According to a learned potential, on a structure that the potential relaxed and DFT didn't, Hf6O6H5 in No. 115 has a volume by a learned potential, on a structure that it relaxed and DFT didn't of 10.34 Å³ per atom, a formation energy by a learned potential, on a structure that it relaxed and DFT didn't of -2.229 eV per atom and an energy above rivals by a learned potential, on a structure that it relaxed and DFT didn't of 80 meV per atom.
According to a learned potential, on a structure that the potential relaxed and DFT didn't, Cu3Y2O6 in No. 12 has a volume by a learned potential, on a structure that it relaxed and DFT didn't of 11.45 Å³ per atom, a formation energy by a learned potential, on a structure that it relaxed and DFT didn't of -2.173 eV per atom and an energy above rivals by a learned potential, on a structure that it relaxed and DFT didn't of 57 meV per atom.
According to a learned potential, on a structure that the potential relaxed and DFT didn't, Sr2AlAsO6 in Fm-3m has a volume by a learned potential, on a structure that it relaxed and DFT didn't of 10.53 Å³ per atom, a formation energy by a learned potential, on a structure that it relaxed and DFT didn't of -2.835 eV per atom and an energy above rivals by a learned potential, on a structure that it relaxed and DFT didn't of 112 meV per atom.
According to a learned potential, on a structure that the potential relaxed and DFT didn't, trisodium hexafluoroferrate (Na3FeF6) in No. 166 has a volume by a learned potential, on a structure that it relaxed and DFT didn't of 12.88 Å³ per atom, a formation energy by a learned potential, on a structure that it relaxed and DFT didn't of -2.823 eV per atom and an energy above rivals by a learned potential, on a structure that it relaxed and DFT didn't of 77 meV per atom. Experiment gives Na3FeF6 (P21) a volume of 12.60 Å³/atom (diffraction).
At the a learned potential, on a structure that the potential relaxed and DFT didn't level, Re2FeO15H12 in No. 2 shows a volume by a learned potential, on a structure that it relaxed and DFT didn't of 11.31 Å³ per atom, a formation energy by a learned potential, on a structure that it relaxed and DFT didn't of -1.259 eV per atom and an energy above rivals by a learned potential, on a structure that it relaxed and DFT didn't of 20 meV per atom.
At the a learned potential, on a structure that the potential relaxed and DFT didn't level, Sr3Sc4O9 in P312 shows a volume by a learned potential, on a structure that it relaxed and DFT didn't of 13.80 Å³ per atom, a formation energy by a learned potential, on a structure that it relaxed and DFT didn't of -3.548 eV per atom and an energy above rivals by a learned potential, on a structure that it relaxed and DFT didn't of 128 meV per atom.
At the a learned potential, on a structure that the potential relaxed and DFT didn't level, Li5AsO in No. 62 shows a volume by a learned potential, on a structure that it relaxed and DFT didn't of 12.13 Å³ per atom, a formation energy by a learned potential, on a structure that it relaxed and DFT didn't of -1.334 eV per atom and an energy above rivals by a learned potential, on a structure that it relaxed and DFT didn't of 36 meV per atom.
According to a learned potential, on a structure that the potential relaxed and DFT didn't, BiSe2 in C2/m has a volume by a learned potential, on a structure that it relaxed and DFT didn't of 28.06 Å³ per atom, a formation energy by a learned potential, on a structure that it relaxed and DFT didn't of -0.216 eV per atom and an energy above rivals by a learned potential, on a structure that it relaxed and DFT didn't of 49 meV per atom.
At the a learned potential, on a structure that the potential relaxed and DFT didn't level, RuZrP2 in No. 60 shows a volume by a learned potential, on a structure that it relaxed and DFT didn't of 15.81 Å³ per atom, a formation energy by a learned potential, on a structure that it relaxed and DFT didn't of -0.961 eV per atom and an energy above rivals by a learned potential, on a structure that it relaxed and DFT didn't of 131 meV per atom.
According to a learned potential, on a structure that the potential relaxed and DFT didn't, Pd3NiS in No. 167 has a volume by a learned potential, on a structure that it relaxed and DFT didn't of 13.42 Å³ per atom, a formation energy by a learned potential, on a structure that it relaxed and DFT didn't of -0.216 eV per atom and an energy above rivals by a learned potential, on a structure that it relaxed and DFT didn't of 16 meV per atom.
At the a learned potential, on a structure that the potential relaxed and DFT didn't level, Zn2Sc3S3 in I4/mmm shows a volume by a learned potential, on a structure that it relaxed and DFT didn't of 17.44 Å³ per atom, a formation energy by a learned potential, on a structure that it relaxed and DFT didn't of -1.422 eV per atom and an energy above rivals by a learned potential, on a structure that it relaxed and DFT didn't of 162 meV per atom.
According to a learned potential, on a structure that the potential relaxed and DFT didn't, Pd2Fe2Na in No. 139 has a volume by a learned potential, on a structure that it relaxed and DFT didn't of 16.79 Å³ per atom, a formation energy by a learned potential, on a structure that it relaxed and DFT didn't of 0.230 eV per atom and an energy above rivals by a learned potential, on a structure that it relaxed and DFT didn't of 335 meV per atom.
According to a learned potential, on a structure that the potential relaxed and DFT didn't, Sr2BC5 in P1 has a volume by a learned potential, on a structure that it relaxed and DFT didn't of 16.31 Å³ per atom, a formation energy by a learned potential, on a structure that it relaxed and DFT didn't of -0.226 eV per atom and an energy above rivals by a learned potential, on a structure that it relaxed and DFT didn't of 14 meV per atom.
According to a learned potential, on a structure that the potential relaxed and DFT didn't, Be6MoC4 in No. 156 has a volume by a learned potential, on a structure that it relaxed and DFT didn't of 7.35 Å³ per atom, a formation energy by a learned potential, on a structure that it relaxed and DFT didn't of -0.254 eV per atom and an energy above rivals by a learned potential, on a structure that it relaxed and DFT didn't of 63 meV per atom.
At the a learned potential, on a structure that the potential relaxed and DFT didn't level, Li3C2I in P4/mmm shows a volume by a learned potential, on a structure that it relaxed and DFT didn't of 17.69 Å³ per atom, a formation energy by a learned potential, on a structure that it relaxed and DFT didn't of -0.463 eV per atom and an energy above rivals by a learned potential, on a structure that it relaxed and DFT didn't of 102 meV per atom.
According to a learned potential, on a structure that the potential relaxed and DFT didn't, CaYPt2 in Cmcm has a volume by a learned potential, on a structure that it relaxed and DFT didn't of 22.26 Å³ per atom, a formation energy by a learned potential, on a structure that it relaxed and DFT didn't of -1.008 eV per atom and an energy above rivals by a learned potential, on a structure that it relaxed and DFT didn't of 23 meV per atom.